Simulation summary

As measured, PtS (P42/mmc) has a band gap of 0.64 eV (tetragonal, B17, polycrystal, thermal gap, p-type). At the hybrid DFT (HSE06) level, cooperite (PtS) shows a theoretical VBM–CBM gap of 1.66 eV.

According to DFT (r2SCAN), tetragonal Be2ZnTe3 (I-4m2) has a magnetic moment per atom of 0.00 μB per atom.

At the r2SCAN+U level, Li3Ni3TaO7 (R3) shows a magnetic moment per atom of 0.00 μB per atom.

According to r2SCAN, from the Fermi surface, trigonal ScYTe2 (P-3m1) has a mean intraband plasma frequency of 3.15 eV.

At the r2SCAN+rVV10 level, TiTa2 (P-3m1) shows an incompressibility of 168 GPa.

At the r2SCAN+rVV10 level, Ag2Sc3AsTe4 (R-3m) shows a ΔHf of -1.05 eV per atom.

According to DFT (r2SCAN), rhombohedral AlBiSe2 (01-15) (R-3m) has an E_surf of 0.27 J/m2.

According to r2SCANh, Ti5O9 (P-1) has a maximum on-site magnetic moment of 0.57 Bohr magnetons, a μ_0M_s of 0.00 T and an energetic preference for ferromagnetism over the lowest-lying alternative ordering of -5 meV per magnetic atom.

Experiment gives GaSe (P63/mmc) a volume of 24.13 Å³/atom (diffraction). According to r2SCAN+rVV10, γ-GaSe (R3m) has a volume per atom of 24.5 Å^3/atom.

According to r2SCAN+rVV10, tetragonal HfSb2O4S (P4/mmm) has a volume per atom of 13.8 Å^3/atom.

According to DFT (r2SCAN), trigonal Os3Ru3Ti6AsP5 (P31m) has an incompressibility of 237 GPa.

At the DD-RSH-CAM with spin-orbit coupling level, tetragonal Be4ZnS5 (I-4) shows a theoretical minimum direct energy gap less the fundamental gap with the dielectric-dependent range-separated hybrid DD-RSH-CAM of 0.51 eV.

According to r2SCAN+U+rVV10, trigonal WVCl6 (P-31m) has a ΔHf of -1.24 eV per atom.

At the DFT (r2SCAN) level, hexagonal Pt3BaGe2 (P6/mmm) shows a density ρ of 12.17 g/cc, an atomisation energy per atom of 5.14 eV per atom and a DOS at EF of 0.506 per eV per atom.

According to DFT (r2SCAN), hexagonal Bi2Mn3Sb (P6_3/mmc) has a density ρ of 8.31 g/cc, an E_hull (compound itself excluded from the hull) of 4 meV atom⁻¹, an atomisation energy per atom of 2.90 eV per atom and a DOS at EF of 0.39 per eV per atom.

At the DFT (r2SCAN) level, Hf2Ti2V2O13 (Cmm2) shows a density ρ of 5.32 g/cc, an E_hull (compound itself excluded from the hull) of 69 meV atom⁻¹ and an atomisation energy per atom of 6.71 eV per atom.